At the a learned potential, harmonic, on a structure that the potential relaxed and DFT didn't level, V4W5O25 (I-4) shows a lowest zone-center optical phonon frequency (MLIP, imaginary shown as negative) of -156 cm^-1, a MLIP highest zone-center phonon frequency without the non-analytical correction of 1065 cm^-1, a phonon ω_min over cell-doubling q (ML potential, < 0 if imaginary) of -157 cm^-1, a frequency of the most unstable phonon mode with a machine-learned interatomic potential (negative, or 0 if all modes are stable) of -157 cm^-1 and a phonon ω_max (MLIP) of 1109 cm^-1.
According to DFT (r2SCAN), tetragonal GaCu2BSe4 (#82) has a density of 5.64 g/cm3, a decomposition energy (negative if stable) of 37 meV atom⁻¹ and a cohesion energy of 3.73 eV atom⁻¹.
At the DFT (r2SCAN) level, Y3Re5In (P63/mmc) shows a modulus of rigidity of 65 GPa and a Young's modulus of 173 GPa.
At the Boltzmann equation in PET-OMat, on a structure that the potential relaxed and DFT didn't level, tetragonal NiMgO2 (#123) (temperature: 300, grain: 20) shows an average lattice thermal conductivity at 300 K for a grain size of 20 nm (BTE, machine-learning potential) of 9.18 W/(m·K).
According to DFT (r2SCAN), Hf3NiGe3 (C2/m) has a density of 11.43 g/cm3, a decomposition energy (negative if stable) of 17 meV atom⁻¹, a cohesion energy of 5.78 eV atom⁻¹ and a total DOS at the Fermi energy of 0.42 per eV per atom.
According to the Boltzmann equation for a metal (on r2SCAN's electron-phonon coupling, with PBEsol's spin-orbit correction), orthorhombic Mo4Ta2C3N3 (#44) (spin-orbit: if heavy) has a phonon contribution to the electrical resistivity at 300 K at the r2SCAN level, with any spin-orbit coupling (SOC) correction included of 11.22 micro-ohm cm, an electrical resistivity due to phonon scattering at 300 K in the direction of highest conductivity (r²SCAN plus any spin-orbit coupling correction) of 7.55 micro-ohm cm, a resistivity anisotropy ρ_max/ρ_min (r2SCAN, with any spin-orbit correction) of 4.10, a conduction-electron mean free path at 300 K calculated with r2SCAN plus any correction for spin-orbit interaction of 31.3 nm, a τ_Drude (300 K, r2SCAN, SOC-corrected where applicable) of 54.9 fs and a line resistivity at 8 nm linewidth and 300 K (square cross-section, r2SCAN with any spin-orbit coupling correction) of 18.9 micro-ohm cm.
According to HSE06 with spin-orbit coupling where it matters, averaged at 300 K, over all directions, BaIn2P2 (P63/mmc) (carriers: holes) has an average hole effective mass (HSE06) of 0.17 mₑ.
According to anisotropic Eliashberg theory in r2SCAN, orthorhombic RuV2Si (#40) (spin-orbit: if heavy) has an anisotropic Migdal–Eliashberg critical temperature Tc (r²SCAN, SOC-corrected where applicable) of 0.4 K.
In experiments on NbLaO4 (C2/c), the volume is 13.85 Å³/atom (diffraction). At the r2SCAN, at 300 K with vibrations level, monoclinic NbLaO4 (#13) shows an equilibrium volume at 300 K (r2SCAN + phonons) of 13.93 A^3/atom.
According to DFT-PBEsol, trigonal HfThGe2C12 (#156) has a density of 3.54 g/cm3 and a decomposition energy (negative if stable) of 1178 meV atom⁻¹.
At the r2SCAN+rVV10 level, TlBiTe2 (Fd-3m) shows a magnetic moment of 0.0 Bohr magnetons per atom.
According to DFT (r2SCAN), monoclinic Ba2HgB2O6 (#15) has a magnetic moment of 0.0 Bohr magnetons per atom.